Calculated properties

| compound | symmetry | case | experiment | method | remark | result |
|---|---|---|---|---|---|---|
| La4TeSe3S2 | Pm | - | - | r2SCAN+D3(BJ) | - | effective mass of electrons 0.78 mₑ |
| NbPt3 | Pm-3m | on the lattice of NbIr3 | - | AM05 | - | average DOS within approximately ±0.2 eV of the Fermi level 1.284 states/eV per atom; mean Fermi speed 2.663 10⁵ m/s |
| Ga3PAsSb | Cm | - | - | r²SCAN | - | density ρ 5.095 g cm⁻³; average distance from each atom to its closest neighbor 2.429 angstrom; a 13.47 angstrom; cell parameter along the b axis 4.065 angstrom; lattice constant c 5.747 angstrom; conventional-cell β 115.2 degrees |
| Sr2MnZnO2Se2 | Cm | - | - | HSEsol | - | magnetic moment per atom 0.00 μ_B/atom |
| L12 TiPd3 | Pm-3m | - | - | optB86b-vdW | without LO-TO splitting | ω_max(Γ) 216 cm-1 |
| CsMgAuS2 | Cmme | - | - | HSE06 | - | calculated electronic band gap 3.04 eV |
| PdCu3 | Cmcm | - | - | PBEsol | - | average DOS within approximately ±0.2 eV of the Fermi level 0.343 states/eV per atom |
| AlZrTa | Cmme | - | - | WC | doubtful: it includes the strain energy of another functional's geometry | ΔEf -0.04 eV atom⁻¹ |
| In4SnPb3 | C222 | - | - | HSE06 | - | ΔEf 0.03 eV atom⁻¹ |
| Lu2HfO5 | Cmcm | - | - | r²SCAN | - | V/N 14.8 Å^3/atom |
| Al5AsSb4 | I-4 | at 1 GPa | - | HSE06 | - | calculated Eg^dir 2.235 eV |
| Cs2SrZnI2Br4 | I4/mmm | - | - | MACE-MPA-0 (machine-learned potential) | - | V/N 40.3 Å^3/atom |
| Pd2AlGa | P4/mmm | - | - | HSE06 | - | elastic tensor component C13 145.0 GPa; elastic tensor component C33 204.0 GPa; elastic tensor component C44 68.65 GPa; Poisson's ratio from the Hill-averaged bulk and shear moduli 0.372; longitudinal sound velocity vl (polycrystalline) 4.995 km s⁻¹; polycrystalline shear wave velocity 2.257 km s⁻¹ |
| Zn3CdO2S2 | C2 | +2% biaxial strain in the (001) plane | - | PBEsol | - | calculated Eg^dir 0.775 eV |
| In5NP3As | Imm2 | -3% uniaxial strain along [100] | - | r²SCAN | - | a 4.096 angstrom; cell parameter along the b axis 3.972 angstrom; lattice constant c 28.96 angstrom; density ρ 5.329 g cm⁻³; average distance from each atom to its closest neighbor 2.452 angstrom; minimum first-shell distance around N 2.253 angstrom |
| Rb2TaSBr5 | I4mm | on the lattice of Cs2TaSBr5 | - | PBEsol | - | average ε∞ 3.709; n∞ (orientational average) 1.926; signed birefringence (nε − nω) -0.011 |
| Fe5S4 | I4/m | - | - | LDA | - | magnetic moment per atom 1.36 μ_B/atom |
| In5NAs3Sb | R3m | at 1 GPa | - | PBEsol | - | lowest zone-centre optic mode frequency (negative when imaginary) 25.13 cm-1 |
| TaAu | P4/nmm | +1.2% uniaxial strain along [100] | - | r²SCAN | - | average DOS within approximately ±0.2 eV of the Fermi level 0.701 states/eV per atom; mean Fermi speed 5.542 10⁵ m/s; strain energy 1.889 meV atom⁻¹; axial stress under uniaxial loading (tensile positive) 2.353 GPa |
| MgAs2S6 | C2/m | - | - | MS0 | - | calculated electronic band gap 0.00 eV |
| CaTiNi2 | P4/mmm | - | - | r²SCAN | - | product of resistivity and electron mean free path in the ab plane 10.24 10⁻¹⁶ Ω m²; product of resistivity and electron mean free path along the c direction 17.12 10⁻¹⁶ Ω m² |
| magnesium silicon arsenide | Pna21 | - | MgSiAs2 (I-42d): optical gap 1.83 eV (at an unstated temperature) | HSE06 | - | calculated electronic band gap 2.09 eV |
| HfSeTe | P3m1 | - | - | HISS+SOC | - | calculated electronic band gap 0.19 eV |
| RbLi2SeCl | I4mm | - | - | PBEsol | - | calculated Eg^dir 2.898 eV |
| IrCuAl4 | P4/mcc | - | - | rev-vdW-DF2 | - | calculated electronic band gap 0.00 eV |
| LaYNi4In2 | P-6m2 | - | - | PBEsol | - | average DOS within approximately ±0.2 eV of the Fermi level 0.613 states/eV per atom; G_Hill 34.00 GPa; E_VRH 89.89 GPa; elastic tensor component C11 157.2 GPa; elastic tensor component C12 95.94 GPa; elastic tensor component C13 54.21 GPa |
| InGa6P5As2 | R3m | - | - | GFN1-xTB (tight binding) | without LO-TO splitting | ω_max(Γ) 346 cm-1 |
| GeSi5C2 | Amm2 | at 3 GPa | - | r²SCAN | - | V/N 14.8 Å^3/atom |
| Ta2VCN2 | Cm | - | - | PBEsol | - | calculated electronic band gap 0.00 eV |
| MgCu2SiSeTe3 | Cm | - | - | PET-MAD-S 1.6 (machine-learned potential) | without LO-TO splitting | ω_max(Γ) 366 cm-1 |
| La2NiZn | Fm-3m | - | - | PBEsol | - | ΔEf -0.18 eV atom⁻¹ |
| CaMgSe2 | Cmcm | on the lattice of CaMgS2 | - | DD-RSH-CAM | - | calculated Eg^dir 3.735 eV |